{"formula": "MnZnO2", "sg": "P3m1", "case": "-0.8% uniaxial strain along [1-100]", "xc": "MACE-MPA-0 (machine-learned potential)", "remark": "not the ground state", "total energy per atom referenced to zero strain [meV per atom]": 0.225, "applied uniaxial stress (σ > 0 for tension) [GPa]": -0.677}
{"formula": "Mg2SnGeN4", "sg": "Pc", "case": "+1.5% biaxial strain in the (100) plane, other dimensions held", "xc": "PET-MAD-S 1.6+D3(BJ) (machine-learned potential)", "total energy per atom referenced to zero strain [meV per atom]": 5.970, "half-trace of the in-plane stress tensor (compression negative) [GPa]": 4.901}
{"formula": "ordered Na0.6K0.4F", "sg": "R-3m", "xc": "SevenNet-l3i5 (machine-learned potential)", "Hill-averaged shear modulus G_H [GPa]": 21.19, "VRH Young's modulus [GPa]": 52.83, "elastic stiffness coefficient c11 [GPa]": 58.82, "elastic stiffness coefficient c12 [GPa]": 21.26, "elastic stiffness coefficient c13 [GPa]": 21.95, "elastic stiffness coefficient c33 [GPa]": 65.28}
{"formula": "CSi3", "sg": "P-4m2", "xc": "AM05", "B_0 [GPa]": 127}
{"formula": "Mo3TiS8", "sg": "P-6m2", "xc": "PBE+D3(BJ)", "remark": "doubtful: the average over energy may be far from the value at the Fermi level itself, and can even change the other way", "density of states within about 0.4 eV of the Fermi energy [states/eV per atom]": 0.135}
{"formula": "Ag", "sg": "Fm-3m", "xc": "DFT (PBEsol)", "volume [Å3/atom]": 16.6, "lab value": "volume = 17.06 Å³/atom (diffraction)"}
{"formula": "ZnMnSe2", "sg": "P3m1", "case": "(11-20) in-plane biaxial strain of -1.6%", "xc": "AM05", "volume [Å3/atom]": 24.0}
{"formula": "Ga3AlN4", "sg": "P3m1", "case": "-0.8% uniaxial strain along [0001]", "xc": "GW (G₀W₀@PBEsol)", "calculated minimum direct energy gap [eV]": 3.693, "lab value": "Ga3AlN4 (alloy, P63mc): band gap = 3.95 eV (film, 106 nm, 300 K, spectroscopic ellipsometry)"}
{"formula": "Mn4DyP2", "sg": "P4_2/mnm", "xc": "DFT (PBE)", "volume [Å3/atom]": 13.0}
{"formula": "ZnSiN2", "sg": "P-6m2", "xc": "PBE+D3(BJ)", "volume [Å3/atom]": 11.5}
{"formula": "Sn2Ir3Mn3", "sg": "P4mm", "xc": "PET-OMat-S (machine-learned potential)", "Hill-averaged shear modulus G_H [GPa]": 65.09, "VRH Young's modulus [GPa]": 166.2, "elastic stiffness coefficient c11 [GPa]": 179.8, "elastic stiffness coefficient c12 [GPa]": 68.34, "elastic stiffness coefficient c13 [GPa]": 111.7, "elastic stiffness coefficient c33 [GPa]": 191.8}
{"formula": "VPd2Pb", "sg": "Fm-3m", "case": "on the lattice of VNi2Pb", "xc": "DFT (PBE)", "density of states within about 0.2 eV of the Fermi energy [states/eV per atom]": 0.984, "mean Fermi velocity ⟨v_F⟩ [10⁵ m/s]": 2.531, "spin polarization ratio near the Fermi energy [%]": 50.49, "highest spin magnetic moment among all atomic sites [μ_B]": 1.834}
{"formula": "BiTlS2", "sg": "R-3m", "case": "+1.5% biaxial strain in (0001), no Poisson relaxation", "xc": "WC", "total energy per atom referenced to zero strain [meV per atom]": 3.870, "half-trace of the in-plane stress tensor (compression negative) [GPa]": 1.633}
{"formula": "ordered Sn0.25Ge0.25Si0.5O2", "sg": "P1", "case": "(001) in-plane biaxial strain of +1.5%", "xc": "DFT (PBEsol)", "calculated minimum direct energy gap [eV]": 3.058}
{"formula": "ZnThSe3", "sg": "Cmcm", "xc": "SevenNet-l3i5 (machine-learned potential)", "formation enthalpy [eV atom⁻¹]": -1.22}
{"formula": "CoPdOS", "sg": "R3m", "case": "(11-20) in-plane biaxial strain of -2%", "xc": "DFT (PBEsol)", "strain component in the direction normal to (11-20) [%]": 2.233}